Computed values

[DFT (PBEsol)] Cs3 Fr1 H4 O4 (P1), P1 order with 45% unlike pairs: volume = 18 Å³/atom
[r2SCAN meta-GGA] In1 Mg1 Sb1 Sn1 (P4mm): volume = 26 Å³/atom
[rVV10] C10H14N4NiO10 (P-1), at 2 GPa: volume = 9 Å³/atom [measured: C10H14N4NiO10 (P-1) at ambient pressure: volume 9.80 Å³/atom (296 K, diffraction)]
[PET-OMat-S (machine-learned potential)] Fe1 Mn1 (Cmmm), -1.2% biaxial strain in the (010) plane: volume = 11 Å³/atom
[HSE06 hybrid DFT] Br1 I1 N2 Sr4 (R-3m): computed band gap = 2.8 eV
[HSE06 hybrid DFT] Cd2 Mg1 N4 W1 (I-42m): computed band gap = 2.4 eV
[LDA+SOC] ZrAgSn (P-62m) (remark: doubtful): density of states within about 0.2 eV of the Fermi level = 0.614 states/eV per atom
[DFT (PBEsol)] SrZrSb (I4/mmm), +3.6% biaxial strain in the (001) plane: density of states within about 0.2 eV of the Fermi level = 1.087 states/eV per atom, energy relative to the unstrained cell = 21.18 meV/atom, mean in-plane stress, positive in tension = 3.092 GPa
[DFT (PBEsol)] As1 Cd1 Sb1 (P3m1): volume = 24 Å³/atom
[OFR2] ZrTaSiSn (P3m1): formation energy = -0.3 eV/atom
[DFT (PBEsol)] MgV2O5 (Cmcm), -2.4% uniaxial strain along [001]: magnetic moment = 0.2 μB/atom
[r2SCAN meta-GGA] Mg3 Pb4 S7 (R-3m), at 6 GPa: density of states within about 0.4 eV of the Fermi level = 0.049 states/eV per atom
[PET-OMat-S (machine-learned potential)] Y4AsSb2Se (Imma), Imma order with 46% unlike pairs: volume = 27 Å³/atom
[DFT (PBEsol)] Ge1 Mn2 W1 (P4/mmm), +2.25% biaxial strain in the (001) plane (remark: doubtful: two programs disagree under PBEsol): refractive index at 589 nm = 3.534, extinction coefficient at 589 nm = 3.985
[optB86b-vdW] Ga1 Li1 Pd1 Pt1 (P4mm): density of states within about 0.2 eV of the Fermi level = 0.289 states/eV per atom, mean Fermi velocity = 6.762 10⁵ m/s
[PET-OMat-S (machine-learned potential)] Hf2FeIr2NiAl2 (P-4m2): formation energy = -0.8 eV/atom